DFT results

triclinic BaAl2SiSe6 in P1, under biaxial strain of -1.2% in the (010) plane by r²SCAN => lowest q = 0 optical phonon frequency ν_opt (minus sign if imaginary) 48.32 1/cm
trigonal KNaCu2Te2 (potassium sodium copper telluride) in P-3m1 by PBEsol => formation enthalpy -0.5 eV atom⁻¹
rhombohedral germylrubidium (RbGeH3) in R3m by DD-r²SCANH => calculated band gap 3.1 eV
NiAs-type titanium monoselenide in P6_3/mmc, under biaxial strain of +1% in the (11-20) plane by rVV10 => cell volume per atom 18 Å^3/atom; vs measured: unstrained TiSe (P63/mmc): volume = 17.06 Å³/atom (diffraction)
trigonal InGaBP3 in P3m1, -3% [0001] uniaxial strain by HSE06 => calculated band gap 0.8 eV
orthorhombic Co-Mo compound CoMo3 in Immm, -0.5% [001] uniaxial strain by HISS => electronic density of states near the Fermi level (within about 0.2 eV) 0.476 states/eV per atom, spin polarisation in the vicinity of the Fermi level -0.71 %, highest spin magnetic moment among all atomic sites 2.083 μB
tetragonal TaRu3Si2 (tantalum ruthenium silicide) in P4/mmm by v2-sregTM => electronic density of states near the Fermi level (within about 0.2 eV) 0.541 states/eV per atom
rhombohedral manganese (Mn) in R-3m, under biaxial strain of +2% in the (0001) plane by LDA => calculated band gap 0.0 eV; vs measured: unstrained Mn (phase not stated): band gap = 0 eV (a metal, no gap)
rhombohedral Cd2Mg5Se7 (cadmium magnesium selenide) in R3m by HSE06 => calculated Eg (direct) 2.610 eV
rhombohedral SnCl3 (tin chloride) in R-3 by r²SCAN+D3(BJ) => formation enthalpy -1.1 eV atom⁻¹
HfZrS4 in C2/m, -3% uniaxial strain along [010] by HSE12s => calculated Eg (direct) 1.516 eV
monoclinic Mg2Cd2Se3Te in Cm by PBEsol => calculated band gap 0.0 eV